First-principles data

According to r2SCAN0, RuAl2 in Fddd has a computed max. energy gap near E<sub>F</sub> of 1.306 eV and a computed energy of the lowest unoccupied state relative to the highest occupied state of 1.306 eV. In the lab, it shows a band gap of 0.3 eV (polycrystal, 95% dense, Arrhenius fit of resistivity above 500 K).

At the GAM level, Hg substituting for Zn (site 2 of 2) in CdZn2Te3 in C2221 (1 in 8) shows a computed max. energy gap near E<sub>F</sub> of 0.942 eV and a computed energy of the lowest unoccupied state relative to the highest occupied state of 0.942 eV.

According to optB88-vdW, a S substitutional on O in ReOCl<sub>4</sub> in I4 (1 out of 5) (remark: doubtful) has a computed max. energy gap near E<sub>F</sub> of 0.324 eV.

At the Hartree-Fock level, ZnHgCdTe<sub>3</sub> in P3m1 shows a computed max. energy gap near E<sub>F</sub> of 6.658 eV and a computed energy of the lowest unoccupied state relative to the highest occupied state of 6.658 eV.

According to HISS, O<sub>2</sub>I in P2<sub>1</sub>/c has a computed max. energy gap near E<sub>F</sub> of 3.142 eV and a computed energy of the lowest unoccupied state relative to the highest occupied state of 3.142 eV.

According to DFT (PBEsol), Ga substituting for Cd in Fr2CdSe2 in Ibam (1 in 6) (remark: doubtful: the moment doesn't fit the electron count, so bands are partly filled on this k-mesh) has a computed max. energy gap near E<sub>F</sub> of 1.421 eV and a computed energy of the lowest unoccupied state relative to the highest occupied state of 0.000 eV.

According to r2SCAN meta-GGA, a neutral Cs vacancy in Mg<sub>4</sub>CsAs<sub>3</sub> in P4/mmm (32-atom simulation cell) has a computed max. energy gap near E<sub>F</sub> of 1.624 eV and a computed energy of the lowest unoccupied state relative to the highest occupied state of 0.000 eV.

At the HISS level, wolframite WNiO<sub>4</sub> (remark: not the ground state) shows a computed max. energy gap near E<sub>F</sub> of 4.495 eV, a computed energy of the lowest unoccupied state relative to the highest occupied state of 4.495 eV and a maximum local spin moment of 1.783 μ_B. Measurements on WNiO4 (P2/c) find a band gap of 3.0 eV (monoclinic wolframite, powder, 300 K, optical absorption) and an ordered moment of 2.25 μB (single crystal, for Ni, single-crystal neutron diffraction).

At the r2SCAN+D3(BJ) level, a Br substitutional on S (site 1 of 3) in TeS in P1 (8.33% Br-doped) shows a computed max. energy gap near E<sub>F</sub> of 0.331 eV and a computed energy of the lowest unoccupied state relative to the highest occupied state of 0.000 eV.

According to DFT-LDA, a neutral S vacancy (site 1 of 3) in RbTlS5 in Cm (28-atom cell) has a computed max. energy gap near E<sub>F</sub> of 1.516 eV and a computed energy of the lowest unoccupied state relative to the highest occupied state of 1.516 eV.

At the HSE06 hybrid DFT level, a neutral Nb-on-Na antisite in Na3NbSe4 in I-43m (32-atom cell) shows a computed max. energy gap near E<sub>F</sub> of 0.624 eV, a computed energy of the lowest unoccupied state relative to the highest occupied state of 0.405 eV, a total spin magnetic moment of the cell of 2 μ_B and a maximum local spin moment of 1.140 μ_B.

At the DFT (PBEsol) level, stannite ZnCu<sub>2</sub>GeS<sub>4</sub> shows a computed max. energy gap near E<sub>F</sub> of 0.399 eV and a computed energy of the lowest unoccupied state relative to the highest occupied state of 0.399 eV. Measurements on ZnCu2GeS4 (I-42m) find a band gap of 2.25 eV (stannite, 300 K, direct).

At the HSE06 hybrid DFT level, a neutral P interstitial in ordered In<sub>0.25</sub>Ga<sub>0.25</sub>Al<sub>0.5</sub>P in I-4 (32-atom simulation cell) shows a computed max. energy gap near E<sub>F</sub> of 0.659 eV and a computed energy of the lowest unoccupied state relative to the highest occupied state of 0.000 eV.

According to DFT (PBEsol), a N substitutional on O (site 2 of 3) in WBaO<sub>4</sub> in P2<sub>1</sub>/m (1 out of 16) has a computed max. energy gap near E<sub>F</sub> of 2.058 eV and a computed energy of the lowest unoccupied state relative to the highest occupied state of 0.043 eV.

According to HSE06 hybrid DFT, N substituting for O in AcOH in F-43m (1 in 8) has a computed max. energy gap near E<sub>F</sub> of 2.546 eV, a total spin magnetic moment of the cell of 1 μ_B and a maximum local spin moment of 0.557 μ_B.

According to HSE06+D3(BJ), CrAgO<sub>3</sub>F in C2/m has a computed max. energy gap near E<sub>F</sub> of 3.208 eV and a computed energy of the lowest unoccupied state relative to the highest occupied state of 3.208 eV.

At the HSE12s+SOC level, a neutral Te-on-Se antisite defect (site 2 of 2) in a sheet of ReSeTe (36-atom simulation cell) shows a computed max. energy gap near E<sub>F</sub> of 1.451 eV and a computed energy of the lowest unoccupied state relative to the highest occupied state of 1.451 eV.

According to r2SCANh, a neutral Br vacancy (site 1 of 2) in PbIn<sub>2</sub>CaBr<sub>6</sub> in R3 (30-atom simulation cell) has a computed max. energy gap near E<sub>F</sub> of 1.789 eV, a computed energy of the lowest unoccupied state relative to the highest occupied state of 1.407 eV, a total spin magnetic moment of the cell of 1 μ_B and a maximum local spin moment of 0.228 μ_B.

According to HSEsol, CsRbTl2I4 in P2/m has a computed max. energy gap near E<sub>F</sub> of 3.569 eV and a computed energy of the lowest unoccupied state relative to the highest occupied state of 3.569 eV.

At the HSE06 hybrid DFT level, an As substitutional on Te (site 1 of 4) in WSTe in P1 (1 out of 8) shows a computed max. energy gap near E<sub>F</sub> of 0.567 eV and a computed energy of the lowest unoccupied state relative to the highest occupied state of 0.000 eV.

At the DFT (PBEsol) level, a W substitutional on Cd in In<sub>2</sub>CdO<sub>4</sub> in I4<sub>1</sub>/amd (1 out of 4) shows a computed max. energy gap near E<sub>F</sub> of 0.592 eV and a computed energy of the lowest unoccupied state relative to the highest occupied state of 0.000 eV.

According to rev-vdW-DF2, a neutral Ga vacancy in ordered In<sub>0.5</sub>Ga<sub>0.5</sub>S in P6<sub>3</sub>mc (32-atom simulation cell) (remark: doubtful: the moment doesn't fit the electron count, so bands are partly filled on this k-mesh) has a computed max. energy gap near E<sub>F</sub> of 0.359 eV and a computed energy of the lowest unoccupied state relative to the highest occupied state of 0.000 eV.

According to HSE06 hybrid DFT, a Mn substitutional on Y in hexagonal Y<sub>2</sub>O<sub>3</sub> in P-3m1 (1 out of 12) (remark: doubtful) has a computed max. energy gap near E<sub>F</sub> of 2.524 eV. Experimentally, undoped Y2O3 (Ia-3) has a band gap of 5.6 eV (approximate).

According to DFT (PBEsol), a neutral Bi-on-La antisite defect in BiLaO<sub>3</sub> in R-3 (30-atom simulation cell) has a computed max. energy gap near E<sub>F</sub> of 2.341 eV and a computed energy of the lowest unoccupied state relative to the highest occupied state of 2.341 eV.

According to LC-ωPBE+SOC, 1T-TiS<sub>2</sub> in P-3m1 has a computed max. energy gap near E<sub>F</sub> of 4.761 eV and a computed energy of the lowest unoccupied state relative to the highest occupied state of 4.761 eV. When TiS2 (P-3m1) is measured, the band gap is 0.3 eV (give or take 0.1, an indirect gap, at an unstated temperature, by angle-resolved photoemission, on a nearly stoichiometric sample).

At the HSE06 hybrid DFT level, Fe substituting for Zn (site 2 of 2) in HZn2BO4 in P21 (1 in 8) shows a computed max. energy gap near E<sub>F</sub> of 2.584 eV, a computed energy of the lowest unoccupied state relative to the highest occupied state of 2.584 eV, a total spin magnetic moment of the cell of 4 μ_B and a maximum local spin moment of 3.472 μ_B. As measured, undoped HZn2BO4 (P21) has a band gap of 5.33 eV (powder, 295 K, diffuse reflectance).

At the DFT-LDA level, a Ca substitutional on Ag in Bi<sub>2</sub>AgO<sub>3</sub>F in P2<sub>1</sub>/m (1 out of 4) shows a computed max. energy gap near E<sub>F</sub> of 1.441 eV and a computed energy of the lowest unoccupied state relative to the highest occupied state of 0.000 eV.

According to HSE06 hybrid DFT, In2Ga2P3As in P3m1 has a computed max. energy gap near E<sub>F</sub> of 0.968 eV and a computed energy of the lowest unoccupied state relative to the highest occupied state of 0.968 eV.

At the r2SCAN+D3(BJ) level, a Se substitutional on S (site 1 of 6) in Sb<sub>2</sub>S<sub>3</sub> in P-1 (1 out of 24) shows a computed max. energy gap near E<sub>F</sub> of 2.085 eV and a computed energy of the lowest unoccupied state relative to the highest occupied state of 2.085 eV. Experimentally, undoped Sb2S3 (Pnma) has a band gap of 1.7 eV (0 K).

At the DD-r2SCANH level, MoBaO<sub>4</sub> in C2/c shows a computed max. energy gap near E<sub>F</sub> of 6.839 eV and a computed energy of the lowest unoccupied state relative to the highest occupied state of 6.839 eV. Measurements on MoBaO4 (scheelite, I41/a) find an optical gap of 4.47 eV (powder, ball-milled 30 min at 850 rpm, crystallite size 27 nm, UV-Vis absorption).

At the r2SCAN meta-GGA level, a P substitutional on As (site 1 of 6) in Al<sub>4</sub>GaInAs<sub>6</sub> in P3m1 (1 out of 24) shows a computed max. energy gap near E<sub>F</sub> of 1.012 eV and a computed energy of the lowest unoccupied state relative to the highest occupied state of 1.012 eV.

According to DFT (PBEsol), a Cu substitutional on Mg (site 2 of 2) in ordered Mg<sub>0.625</sub>Zn<sub>0.375</sub>O in I4/mmm (1 out of 10) has a computed max. energy gap near E<sub>F</sub> of 0.640 eV and a computed energy of the lowest unoccupied state relative to the highest occupied state of 0.212 eV.